Within r²SCAN+U, MgFeCrO4 (P4_122) is found to have a bulk modulus B0 of 192 GPa.
In the lab, KReO4 (I41/a) shows a formation enthalpy of -1097 kJ/mol (298 K). scheelite-type potassium tetraoxorhenate(VII) was studied in r²SCAN+rVV10, where its formation energy from the elements equals -2.07 eV per atom.
The (10-17) surface of Ti5C4O (R-3m) was studied in r2SCAN, where its γ_surf equals 1.83 J m⁻².
the Y5Ge3 (0001) surface (P6_3/mcm) was studied in the study of a molecule's splitting in DFT (r²SCAN, on a path from the gas that only a learned potential relaxed) (remark: on (0001)), where its H2 dissociation barrier starting from the gas-phase molecule at the r2SCAN level equals 0 eV.
In experiments on Ca2Sn (PbCl2 type, Pnma), the band gap is 0.9 eV. Within HSE06, cubic dicalcium stannide (Fm-3m) is found to have a computed smallest valence-to-conduction band separation at the same k-point of 1.20 eV.
Within r²SCAN+rVV10, Hg7Cd24PdTe32 (Cmm2) is found to have a volumetric mass density of 6.26 g cm⁻³, a decomposition energy (negative if stable) of 30 meV atom⁻¹ and a cohesive energy of 2.31 eV per atom.
Y3ZrN4 (C2/m) was studied in r2SCAN, where its computed band-gap energy equals 0.00 eV.
Within r2SCAN, neutral Vac_Y in Y4IrSi3 (Pmm2) is found to have a M_tot(with vacancy) − M_tot(pristine) of -1.22 μ_B.
Within an optimally tuned hybrid (PBE-based, with a spin-orbit correction), Cu2MgSiS4 (Pmn2_1) is found to have a computed direct–fundamental bandgap difference (optimally tuned hybrid functional) of 0.00 eV.
Ti3AlO (Cmcm) was studied in r2SCAN, where its cell volume per atom equals 13.7 Å^3/atom.
Experiment gives Sm2O2Te (I4/mmm) a volume of 20.23 Å³/atom (diffraction). Within r²SCAN+rVV10, Sm2O2Te (I4/mmm) is found to have a cell volume per atom of 20.1 Å^3/atom.
Ru2WSi (I4/mmm) was studied in r2SCAN, where its cell volume per atom equals 13.9 Å^3/atom.
CaZn7Ge8Te8O48 (P312) was studied in r²SCANh, where its cell volume per atom equals 10.9 Å^3/atom.
K3GeTe3 (C2/c) was studied in r²SCAN+rVV10, where its degree of elongation of the equilibrium particle shape equals 1.11, its flatness of the Wulff construction equals 1.059, its largest {hkl} Wulff area fraction equals 34 %, its weighted surface energy of the Wulff shape equals 0.31 J m⁻², its formation energy of a 5 nm nanoparticle equals -0.857 eV per atom and its sphericity of the equilibrium crystal shape equals 0.91.
Within r²SCAN+rVV10, Ca2PdZn (R3m) is found to have a net magnetization of 0.00 μB per atom.
The (010) surface of Cu2GeO3 (Cc) was studied in the study of adsorption in HSE06 (starting from r²SCAN's structures), where its ΔE_ads(OH) at the HSE06 level equals 0.83 eV.
Zn8Ge8Sb15As (C2) was studied in HSEsol, where its computed band-gap energy equals 0.56 eV.
MgHg4O5 (I-4m2) was studied in HSE06, where its computed band-gap energy equals 0.00 eV.
Within r²SCAN+U, Cu16Cd7FeO32 (I-4) is found to have a volumetric mass density of 6.70 g cm⁻³, a decomposition energy (negative if stable) of 23 meV atom⁻¹ and a N(EF) of 0.11 per eV per atom.
CaZn7O8 (P3m1) was studied in HSE06, where its computed band-gap energy equals 2.80 eV.
Within r²SCAN+D4, Bi2SbTe2 (C2/m) is found to have a degree of elongation of the equilibrium particle shape of 1.14, a flatness of the Wulff construction of 1.59, a largest {hkl} Wulff area fraction of 34 %, a weighted surface energy of the Wulff shape of 0.35 J m⁻², a formation energy of a 5 nm nanoparticle of -0.044 eV per atom and a sphericity of the equilibrium crystal shape of 0.88.
Within r2SCAN, the (001) surface of Ca3PtN (Pnma) is found to have a γ_surf of 0.84 J m⁻².
stannite Cu2HgGeS4 was studied in HSE06, where its net magnetization equals 0.00 μB per atom.
Within r2SCAN, Ra4Ge2O (P2_1/m) is found to have a bulk modulus B0 of 20 GPa.
Within r²SCAN with spin-orbit coupling, Cd4TeSe2S (I-42m) is found to have a r2SCAN valence-band split-off energy of 0.425 eV, a valence-band-edge spin splitting calculated with r²SCAN of 0.000 meV, a linear spin-splitting coefficient at the valence band maximum (r2SCAN) of 0.02 eV Å, a Rashba contribution to the spin texture at the valence band edge (r2SCAN) of 0.00 % and a r2SCAN spin splitting at the conduction band minimum of 0.000 meV.
Gd3CuO6 (Cmc2_1) was studied in r2SCAN, where its volumetric mass density equals 7.61 g cm⁻³, its decomposition energy (negative if stable) equals 75 meV atom⁻¹ and its cohesive energy equals 6.21 eV per atom.
GaSbSe3 (Cmc2_1) was studied in r²SCAN+rVV10, where its volumetric mass density equals 5.18 g cm⁻³, its decomposition energy (negative if stable) equals 31 meV atom⁻¹ and its cohesive energy equals 3.25 eV per atom.
Within r2SCAN, the Nb2MoB2 (201) surface (P4/mbm) is found to have a r²SCAN ΔE_ads(O) of -2.212 eV.
Within r²SCAN+rVV10, In2GeSe (I4_1/amd) is found to have a bulk modulus B0 of 63 GPa.
the W3Al2GeSi3 (20-1) surface (C2) was studied in r2SCAN, where its work function Φ equals 4.44 eV.
Within r2SCAN, Ba3BP3O12 (Ibca) is found to have a computed band-gap energy of 5.80 eV.
Within BEEF-vdW, C15 YFe2 (Fd-3m) is found to have a volumetric mass density of 6.71 g cm⁻³, a decomposition energy (negative if stable) of -10 meV atom⁻¹ and a N(EF) of 1.15 per eV per atom.